Benchmark for Zr5Pd9P7 (Amm2)

Volume
- calculated, r²SCAN: 15.74 Å³/atom
- expt.: 15.57 Å³/atom (diffraction)